Calculations on B6NSb5 in P3m1 with PET-OMat-S (machine-learned potential) (remark: without LO-TO splitting) yield a highest-frequency Γ mode without LO–TO splitting of 916 cm^-1. With LDA, we obtain for ordered Ga0.25Al0.75N in P3m1 (+1.6% uniaxial strain along [0001], other dimensions held) (remark: without LO-TO splitting) a highest-frequency Γ mode without LO–TO splitting of 807 cm^-1. With AM05, we obtain for RuAl2 in Fddd (+2% uniaxial strain along [100]) (remark: without LO-TO splitting) a highest-frequency Γ mode without LO–TO splitting of 466 cm^-1. With SevenNet-0 (machine-learned potential), we obtain for CaO6PbZr2 in Amm2 (remark: without LO-TO splitting) a highest-frequency Γ mode without LO–TO splitting of 742 cm^-1. With PET-OMat-S+D3(BJ) (machine-learned potential), we obtain for a sheet of ZrSnSe4 (remark: without LO-TO splitting) a highest-frequency Γ mode without LO–TO splitting of 255 cm^-1. With PBE+D3(BJ), we obtain for RbOH in P21/m (remark: without LO-TO splitting) a highest-frequency Γ mode without LO–TO splitting of 3708 cm^-1. Calculations on CeYCo4Si4 in C2/m with PET-OMat-S (machine-learned potential) (remark: without LO-TO splitting) yield a highest-frequency Γ mode without LO–TO splitting of 388 cm^-1. Calculations on BrMg2P in P3m1 with GGA-PBE (remark: without LO-TO splitting) yield a highest-frequency Γ mode without LO–TO splitting of 323 cm^-1. Calculations on ordered CdS0.5Se0.5 in R3m (-3% biaxial strain in the (0001) plane, other dimensions held) with GGA-PBEsol (remark: without LO-TO splitting) yield a highest-frequency Γ mode without LO–TO splitting of 290 cm^-1. Calculations on ordered Si0.5Sn0.5 in F-43m with PET-OMAD-S (machine-learned potential) (remark: without LO-TO splitting) yield a highest-frequency Γ mode without LO–TO splitting of 339 cm^-1. Experiment gives NbOI2 (C2) a highest zone-centre phonon of 612 cm⁻¹ (Raman). Calculations on NbOI2 in C2 with PBE+D3(BJ) (remark: without LO-TO splitting) yield a highest-frequency Γ mode without LO–TO splitting of 416 cm^-1. With EAM (force field), we obtain for Al2CuNi in R3m (remark: doubtful: it relaxed to a cell whose proportions differ from the given one's by over 8%; without LO-TO splitting) a highest-frequency Γ mode without LO–TO splitting of 299 cm^-1. With r²SCAN, we obtain for NbNiSi in F-43m (remark: without LO-TO splitting) a highest-frequency Γ mode without LO–TO splitting of 302 cm^-1. With MACE-MPA-0 (machine-learned potential), we obtain for Ag2Cu3InSn2 in Pm (remark: without LO-TO splitting) a highest-frequency Γ mode without LO–TO splitting of 174 cm^-1. With GGA-PBE, we obtain for ordered Hf0.5Ti0.5NiSn in Pmn21 (remark: without LO-TO splitting) a highest-frequency Γ mode without LO–TO splitting of 257 cm^-1. With GGA-PBEsol, we obtain for Cd5S3Se2 in R3m (-1% biaxial strain in the (0001) plane) (remark: without LO-TO splitting) a highest-frequency Γ mode without LO–TO splitting of 293 cm^-1. With SevenNet-0 (machine-learned potential), we obtain for ZrTiMn in Imma (remark: doubtful: it relaxed to a cell whose proportions differ from the given one's by over 8%; without LO-TO splitting) a highest-frequency Γ mode without LO–TO splitting of 228 cm^-1. In the lab, S2W (P63/mmc) shows a highest zone-centre phonon of 438 cm⁻¹ (at 300 K, by infrared reflectance, on a pressed pellet). Calculations on S2W in P63/mmc (+1.5% uniaxial strain along [1-100], other dimensions held) with PBE+D3(BJ) (remark: without LO-TO splitting) yield a highest-frequency Γ mode without LO–TO splitting of 434 cm^-1. Calculations on CoFeNi in I4mm with EAM (force field) (remark: without LO-TO splitting) yield a highest-frequency Γ mode without LO–TO splitting of 263 cm^-1. With LDA, we obtain for cubic perovskite AgO3Ta (-1% biaxial strain in the (001) plane) (remark: without LO-TO splitting) a highest-frequency Γ mode without LO–TO splitting of 640 cm^-1. Calculations on ordered Mg0.5Hg0.5S in P-4m2 with GGA-PBEsol (remark: without LO-TO splitting) yield a highest-frequency Γ mode without LO–TO splitting of 347 cm^-1. With GGA-PBE, we obtain for BaO2Pb in P4/mmm (remark: without LO-TO splitting) a highest-frequency Γ mode without LO–TO splitting of 269 cm^-1. With PET-OMat-S (machine-learned potential), we obtain for CoFe2Ni in Cmmm (remark: without LO-TO splitting) a highest-frequency Γ mode without LO–TO splitting of 298 cm^-1. When ZnO (P63mc) is measured, the highest zone-centre phonon is 551.7 cm⁻¹ (single crystal, 10 K, inelastic neutron scattering). Calculations on rock-salt ZnO in Fm-3m with GGA-PBE (remark: without LO-TO splitting) yield a highest-frequency Γ mode without LO–TO splitting of 210 cm^-1.